DFT (LDA) gives wurtzite BP (under biaxial strain of +1% in the (0001) plane, other dimensions fixed) a calculated band gap of 1.00 eV. In the lab, unstrained BP (zinc blende, F-43m) shows a band gap of 2.0 eV. DFT-PBEsol gives Mn2Co2N [Cmmm] (+1.5% uniaxial strain along [100]) a volume of 10.0 Å³ per atom. DFT-PBEsol gives NiPt$_{5}$Co$_{2}$Si$_{8}$ [No. 8] a volume of 13.6 Å³ per atom. EAM (force field) gives Co2Cu2Al [Imm2] (-1% uniaxial strain along [100]) (remark: doubtful: it relaxed to a cell whose proportions differ from the given one's by over 8%) a volume of 12.4 Å³ per atom. rev-vdW-DF2 predicts that ordered W$_{0.25}$Mo$_{0.75}$S$_{2}$ [No. 25] (under biaxial strain of +1.5% in the (010) plane) has a volume of 18.3 Å³ per atom. DFT-PBE gives PdS$_{2}$ [No. 61] a density of states within about 0.4 eV of the Fermi level of 0.224 states/eV per atom. DFT-PBEsol predicts that a sheet of GeSe (+1.5% biaxial strain in its plane) (remark: without LO-TO splitting) has a highest zone-center phonon frequency of 239 cm⁻¹. DFT (LDA) predicts that Ga5AlP5As [Cm] (at 0.5 GPa) has a calculated smallest direct gap of 0.905 eV. HSE06@PBE gives rutile-type SiO$_{2}$ (+2.4% shear deformation between [100] and [001]) a calculated band gap of 7.83 eV. Experimentally, unstrained SiO2 (P42/mnm) has an optical gap of 8.75 eV (single crystal, 290 K, optical absorption threshold). DFT-PBE gives ordered Sc$_{0.5}$In$_{0.5}$N [No. 166] (+1.2% uniaxial deformation along [1$\bar{1}$00]) a volume of 12.4 Å³ per atom. PET-OMat-S (machine-learned potential) gives Ga$_{2}$NiTe$_{4}$ [No. 111] a formation energy of -0.22 eV per atom. DFT-PBE gives Co$_{2}$EuSi$_{2}$ [No. 139] a volume of 15.4 Å³ per atom. DFT-PBE predicts that MoW$_{2}$Nb [No. 12] (C2/m site ordering, fraction of unlike pairs = 67%) (remark: doubtful: it includes the strain energy of another functional's geometry) has an energy relative to the P2/m order of -1.033 meV/atom. DFT-PBEsol predicts that SnZrO$_{4}$ [No. 65] (under biaxial strain of -1% in the (010) plane) has a lowest optical phonon at the zone centre (negative if imaginary) of 100.7 cm⁻¹. GW (G0W0@PBE) predicts that LiInBr2I2 [P2/m] (+2% biaxial strain in the (100) plane) has a calculated smallest direct gap of 3.095 eV. DFT-PBEsol predicts that MnCo$_{4}$Fe$_{5}$ [No. 123] (remark: doubtful) has a lattice constant c of 14.02 Å.